Simulation summary

Formula  Symmetry  Case  Functional  Remark  Result  experimental value
C4 Nb3 Zr1  R-3m, rhombohedral  +2% (0001) biaxial strain  optB88-vdW  -  N(E) within ~0.2 eV of EF 0.341 states/eV per atom  -
Co1 Ru1  Pm-3m, cubic  lattice parameters set to CoFe values  DFT-PBE  -  N(E) within ~0.2 eV of EF 1.569 states/eV per atom; mean magnitude of the group velocity on the Fermi surface 3.354 10⁵ m/s; spin polarisation near the Fermi level -51.63 %; largest local spin magnetic moment μ_spin 1.253 μ_B  -
lepidocrocite (HFeO2)  Cmcm, orthorhombic  -  DFT-PBEsol  not the ground state; doubtful: the run may have ended in a false, metastable or unconverged electronic or spin state  N(E) within ~0.2 eV of EF 0.641 states/eV per atom; spin polarisation near the Fermi level -17.96 %; largest local spin magnetic moment μ_spin 3.273 μ_B  HFeO2 (Pnma): ordered moment = 4.45 μB (powder, for Fe, neutron diffraction)
Ti2NbCN2  P-3m1  -4.5% biaxial strain in the (0001) plane  DFT-PBE  doubtful: the k-mesh, or the interpolation on it, may be too coarse  N(E) within ~0.2 eV of EF 0.370 states/eV per atom  -
Nb1 O6 Pb2 Zr1  P4/mmm, tetragonal  -  revTPSS  -  N(E) within ~0.2 eV of EF 0.437 states/eV per atom  -
ordered Ta0.5Nb1.5CN  I4/mmm, tetragonal  -  DFT-r2SCAN  -  N(E) within ~0.2 eV of EF 0.403 states/eV per atom  -
Ti3Nb2Ru5  P2/m  -  DFT (LDA)  -  N(E) within ~0.2 eV of EF 0.736 states/eV per atom  -
Hf1 Se6 Sn1 W1  P3m1, trigonal  -  rev-vdW-DF2  -  N(E) within ~0.2 eV of EF 0.221 states/eV per atom  -
PdNiSn2  Pmc21  -3% uniaxial strain along [010]  DFT-PBE  -  N(E) within ~0.2 eV of EF 0.297 states/eV per atom  -
In2Sb2PAs3  Pmm2  +3.38% shear strain between [010] and [001]  DFT-PBE  doubtful  N(E) within ~0.2 eV of EF 0.261 states/eV per atom  -
Sn3Bi2  Pn-3m  +1.5% uniaxial strain along [111]  DFT-PBEsol  doubtful: the k-mesh, or the interpolation on it, may be too coarse  N(E) within ~0.2 eV of EF 0.360 states/eV per atom  -
Pd1 Pt3  Cmmm, orthorhombic  -  DFT (LDA)  -  N(E) within ~0.2 eV of EF 1.808 states/eV per atom  -
Cu1 O2 Sn1  P4mm, tetragonal  -  DFT (LDA)  doubtful  N(E) within ~0.2 eV of EF 0.361 states/eV per atom  -
ordered W0.5Mo0.5PAs  Cm, monoclinic  uniaxial strain ε = +1% along [001]  DFT-PBEsol  -  N(E) within ~0.2 eV of EF 0.187 states/eV per atom; strain energy per atom 1.067 meV atom⁻¹; uniaxial stress (tension positive) 2.211 GPa  -
N3 Nb2 V1  P-6m2, hexagonal  lattice parameters set to VW2N3 values  DFT-PBE  -  N(E) within ~0.2 eV of EF 0.133 states/eV per atom  -
Fe1 Ni1 O6 Sr2  Fm-3m, cubic  -  DFT-PBEsol  -  N(E) within ~0.2 eV of EF 0.409 states/eV per atom; spin polarisation near the Fermi level -52.63 %; largest local spin magnetic moment μ_spin 2.492 μ_B  -
Zr2Si  I4/mcm  -  DFT-PBE  -  N(E) within ~0.2 eV of EF 0.500 states/eV per atom  -
B2 Co2 Fe1 Ni1  Cm, monoclinic  (010)-plane biaxial strain: +2%, cell clamped out of plane  DFT-PBEsol  doubtful: the average over energy may be far from the value at the Fermi level itself, and can even change the other way  N(E) within ~0.2 eV of EF 1.102 states/eV per atom  -
Cu2 Ti1 V1  Pmm2, orthorhombic  -  DFT-PBE  -  N(E) within ~0.2 eV of EF 0.790 states/eV per atom; mean magnitude of the group velocity on the Fermi surface 3.271 10⁵ m/s  -
L12 PtNi3  -  at a pressure of 2 GPa  DFT-PBEsol  -  N(E) within ~0.2 eV of EF 1.636 states/eV per atom; mean magnitude of the group velocity on the Fermi surface 2.544 10⁵ m/s; spin polarisation near the Fermi level -66.46 %; largest local spin magnetic moment μ_spin 0.755 μ_B  -
TiTaW6  Pmmm  +0.8% biaxial strain in the (001) plane  AM05  -  N(E) within ~0.2 eV of EF 0.520 states/eV per atom  -
Al1 As1 Cd3 Ni3  Pmm2, orthorhombic  -  r²SCAN+rVV10  -  N(E) within ~0.2 eV of EF 0.355 states/eV per atom  -
bcc Bi  -  -  r²SCAN+D3(BJ)  -  N(E) within ~0.2 eV of EF 0.618 states/eV per atom  -
body-centered cubic K  -  at a pressure of 4 GPa  DFT-PBE  -  N(E) within ~0.2 eV of EF 0.684 states/eV per atom; mean magnitude of the group velocity on the Fermi surface 7.767 10⁵ m/s; direction-averaged Drude plasma frequency 4.799 eV; orientationally averaged ρλ figure of merit 16.50 10⁻¹⁶ Ω m²  K (bcc, Im-3m) at ambient pressure: plasma energy = 3.72 eV (optical)
Co1 Fe1 Mn2  P4mm, tetragonal  +1.5% (110) biaxial strain  DFT-PBEsol  -  N(E) within ~0.2 eV of EF 0.959 states/eV per atom; mean magnitude of the group velocity on the Fermi surface 1.912 10⁵ m/s; spin polarisation near the Fermi level 54.38 %; largest local spin magnetic moment μ_spin 2.599 μ_B  -
Mg1 Nb3  Pm-3m, cubic  -  DFT-r2SCAN  -  N(E) within ~0.2 eV of EF 1.292 states/eV per atom  -
Cu1 Sn2  I4/mmm, tetragonal  lattice parameters set to AgSn2 values  TPSS  -  N(E) within ~0.2 eV of EF 0.398 states/eV per atom; mean magnitude of the group velocity on the Fermi surface 8.935 10⁵ m/s  -
Au2 Bi2 Cl2 N1 P1  R3m, rhombohedral  at a pressure of 3 GPa  vdW-DF-C09  -  N(E) within ~0.2 eV of EF 0.332 states/eV per atom  -
Cr1 Ge4 Mn3  R3, rhombohedral  uniaxial strain ε = -2.4% along [0001]  DFT-PBEsol  -  N(E) within ~0.2 eV of EF 0.752 states/eV per atom; spin polarisation near the Fermi level 16.99 %; largest local spin magnetic moment μ_spin 1.984 μ_B  -
CoNi4Pd5  P-6m2  on the lattice of CoNi4Cu5  DFT-r2SCAN  -  N(E) within ~0.2 eV of EF 1.085 states/eV per atom; spin polarisation near the Fermi level -70.95 %; largest local spin magnetic moment μ_spin 1.968 μ_B  -
Hf3Zr  Pmm2  at 2 GPa  DFT (LDA)  -  N(E) within ~0.2 eV of EF 0.824 states/eV per atom; mean magnitude of the group velocity on the Fermi surface 3.205 10⁵ m/s  -
As1 Bi1 Li2 O6  P4/m, tetragonal  at a pressure of 6 GPa  r²SCAN+rVV10  doubtful  N(E) within ~0.2 eV of EF 0.052 states/eV per atom  -